Calculated properties

SrCaMg4 intermetallic (P63mc, #186) / PBEsol / a 6.310 angstrom / lattice parameter c 10.10 angstrom
beta-RuP4 (P-1) / PBEsol / a 4.697 angstrom / lattice constant b 7.129 angstrom / lattice parameter c 7.507 angstrom; vs lab value: a = 4.713 Å (diffraction, on the paper's own axes)
Ta2W4CN5 (Cm) / r2SCAN / a 5.804 angstrom / lattice constant b 5.750 angstrom / lattice parameter c 7.675 angstrom / lattice angle β of the conventional cell 100.9 °
21R-silicon carbide (R3m, #160), N_C defect (site 7 of 7), 4.76% N / PBEsol / a 3.076 angstrom / lattice parameter c 52.75 angstrom / mean distance between the dopant and its 4 nearest neighbours 1.900 angstrom / change in cell volume per atom -0.601 %
AlB2-type niobium diboride (P6/mmm, #191), C_B defect, under +1.2% of biaxial strain in the (0001) plane, 12.5% C / PBEsol / a 3.133 angstrom / lattice parameter c 3.273 angstrom / mean distance between the dopant and its 3 nearest neighbours 1.753 angstrom / change in cell volume per atom 0.548 %
cubic STO, N_O defect, 4.17% N / PBEsol / a 3.894 angstrom / mean distance between the dopant and its 2 nearest neighbours 1.953 angstrom / change in cell volume per atom 0.544 %
PdAuAl4 (R-3m) / PBE / a 4.237 angstrom / lattice parameter c 20.89 angstrom / volumetric mass density 6.308 g/cc / average nearest-neighbor distance 2.566 angstrom / shortest nearest-neighbor distance 2.539 angstrom
CuCd2GaSe4 (I-42m), Zn substituting for Ga, 1 in 4 / PBE / a 5.880 angstrom / lattice parameter c 12.01 angstrom / mean distance between the dopant and its 4 nearest neighbours 2.491 angstrom / change in cell volume per atom -0.335 %
YAu4Ag intermetallic (F-43m, #216), Pd_Au defect, 1 in 16 / PBEsol / a 7.676 angstrom / mean distance between the dopant and its 6 nearest neighbours 2.693 angstrom / change in cell volume per atom -0.625 %
HfSnSSe3 (P3m1, #156), Br_Se defect (site 2 of 3), 16.7% Br / PBE+D3(BJ) / a 3.730 angstrom / lattice parameter c 12.15 angstrom / mean distance between the dopant and its 3 nearest neighbours 2.787 angstrom / change in cell volume per atom 0.069 %
aluminium tantalate (Cmmm, #65) / PBEsol / a 6.390 angstrom / lattice constant b 6.517 angstrom / lattice parameter c 2.984 angstrom / volumetric mass density 7.269 g/cc / average nearest-neighbor distance 1.942 angstrom / mean separation ⟨d⟩ between aluminum and its 6 closest neighbors 1.935 angstrom; vs lab value: AlTaO4 (alumotantite, Pbcn): density = 7.47 g/cm³
La2Sb (I4/mmm), Bi substituting for Sb, 1 in 10 / r2SCAN / a 4.659 angstrom / lattice parameter c 18.33 angstrom / mean distance between the dopant and its 9 nearest neighbours 3.442 angstrom / change in cell volume per atom 0.371 %